According to DFT (PBEsol), Pd(Ta) in LaTaO4 (lanthanum tantalate) (No. 36) (25% Pd) (remark: doubtful: the cells may be in different spin or electronic states, so their differences needn't come from the stated change) has a largest local spin magnetic moment μ_spin of 0.292 Bohr magnetons.

At the HSEsol level, the (010) surface of Rb2NaMnO4 (P21/m) (8.9 Å film) shows a largest local spin magnetic moment μ_spin of 1.634 Bohr magnetons.

According to hybrid DFT (HSE06), the (100) surface of HoSF (P4/nmm) (3.7 Å film) has a largest local spin magnetic moment μ_spin of 3.941 Bohr magnetons.

At the HISS level, a 2D sheet of Hf2VS6 (No. 148) (2 layers) shows a largest local spin magnetic moment μ_spin of 1.063 Bohr magnetons.

At the HSE12 level, the (11-20) facet of CaRuO3 (calcium ruthenium trioxide) (No. 167) (11.0 Å film) shows a largest local spin magnetic moment μ_spin of 1.302 Bohr magnetons.

At the rVV10 level, Nb(V) in V2CdCl6 (No. 12) (1 in 6) (remark: not the ground state) shows a largest local spin magnetic moment μ_spin of 2.551 Bohr magnetons.

At the DFT (r2SCAN) level, Mo substituting for Ge in rutile GeO2 (P42/mnm) (1 in 8) (remark: doubtful: two programs disagree under PBEsol) shows a largest local spin magnetic moment μ_spin of 1.206 Bohr magnetons.

At the PBEsol+SOC level, MgCrGaS4 (No. 74) shows a largest local spin magnetic moment μ_spin of 2.854 Bohr magnetons and a maximum absolute local orbital moment of 0.022 Bohr magnetons.

At the DFT-LDA level, a neutral S-on-Br antisite in ScBi2S4Br (C2/m) (48-atom cell) (remark: doubtful: differences from other cells or methods may come from unequal k-meshes, smearings or other settings) shows a largest local spin magnetic moment μ_spin of 0.438 Bohr magnetons.

At the N12 level, HfVSnS6 (No. 8) shows a largest local spin magnetic moment μ_spin of 0.957 Bohr magnetons.

At the HISS level, SrCuMnSe3 (No. 11) shows a largest local spin magnetic moment μ_spin of 4.272 Bohr magnetons.

At the OFR2 level, Li4NbFe3O12 (No. 3) (remark: not the ground state) shows a largest local spin magnetic moment μ_spin of 2.182 Bohr magnetons.

At the DFT (r2SCAN) level, N(O) in Rb3WO3F3 (No. 146) (1 in 9) (remark: doubtful: differences from other cells or methods may come from unequal k-meshes, smearings or other settings) shows a largest local spin magnetic moment μ_spin of 0.611 Bohr magnetons.

At the MS1 level, Li2MnTeO6 (No. 5) shows a largest local spin magnetic moment μ_spin of 2.718 Bohr magnetons.

At the PBEsol+SOC level, MgMnAu2(110) surface (No. 123) (4.5 Å film) shows a largest local spin magnetic moment μ_spin of 4.038 Bohr magnetons and a maximum absolute local orbital moment of 0.029 Bohr magnetons.

According to DFT (r2SCAN), ZnVO3(010) surface (No. 63) (20.3 Å film) has a largest local spin magnetic moment μ_spin of 0.802 Bohr magnetons.

According to hybrid DFT (HSE06), MgSc2MnO6(11-20) surface (No. 148) (10.5 Å film) has a largest local spin magnetic moment μ_spin of 2.730 Bohr magnetons.

Experimentally, NiTa2O6 (P42/mnm) has an ordered moment of 1.93 μB (for Ni, at 2 K, by neutron diffraction, on a powder). According to DFT-LDA, trirutile nickel tantalate has a largest local spin magnetic moment μ_spin of 1.536 Bohr magnetons.

At the r2SCAN+rVV10 level, MnRhCl6 (No. 5) shows a largest local spin magnetic moment μ_spin of 3.852 Bohr magnetons.

According to hybrid DFT (HSE06), the (11-20) facet of PrAlO3 (praseodymium aluminate) (No. 167) (5.3 Å film) has a largest local spin magnetic moment μ_spin of 1.902 Bohr magnetons.

According to SOGGA, MnZnF4(010) surface (No. 14) (4.8 Å film) (remark: not the ground state) has a largest local spin magnetic moment μ_spin of 4.530 Bohr magnetons.

According to hybrid DFT (HSE06), CrHfCN (No. 123) has a largest local spin magnetic moment μ_spin of 2.709 Bohr magnetons.

In the lab, Cr2O3 (R-3c) shows an ordered moment of 2.8 μB (for Cr, 4.2 K). At the DFT (PBEsol) level, Cr2O3 (chromium(III) oxide) (No. 71) (remark: not the ground state) shows a largest local spin magnetic moment μ_spin of 2.813 Bohr magnetons.

At the PBEsol+SOC level, NaCeSe2(11-20) surface (No. 166) (12.7 Å film) (remark: doubtful: differences from other cells or methods may come from unequal k-meshes, smearings or other settings) shows a largest local spin magnetic moment μ_spin of 0.956 Bohr magnetons and a maximum absolute local orbital moment of 0.748 Bohr magnetons.

At the DD-RSH-CAM level, Si(Bi) in LaBiAl2O6 (No. 44) (1 in 4) (remark: doubtful: the result may have an error that comes from the set-up or the analysis) shows a largest local spin magnetic moment μ_spin of 0.190 Bohr magnetons.

At the DFT (PBEsol) level, half-Heusler GdNiSb shows a largest local spin magnetic moment μ_spin of 6.807 Bohr magnetons.

At the rVV10 level, BaRh2F12 (P-1) shows a largest local spin magnetic moment μ_spin of 0.988 Bohr magnetons.

At the DFT-LDA level, CaNi4O8 (No. 166) (remark: doubtful: the moment doesn't fit the electron count, so bands are partly filled on this k-mesh) shows a largest local spin magnetic moment μ_spin of 1.409 Bohr magnetons.

According to rMS-RPBEl, the (001) surface of CuTa2O6 (P-1) (5.9 Å film) (remark: not the ground state) has a largest local spin magnetic moment μ_spin of 0.685 Bohr magnetons.

According to Hartree-Fock, Cs2Pd2CoS4 (No. 69) has a largest local spin magnetic moment μ_spin of 1.026 Bohr magnetons.

According to DFT (r2SCAN), AuSi15C16 (No. 8) has a largest local spin magnetic moment μ_spin of 0.428 Bohr magnetons.

According to DFT (r2SCAN), PaCl4 (protactinium tetrachloride) (No. 141) has a largest local spin magnetic moment μ_spin of 0.916 Bohr magnetons.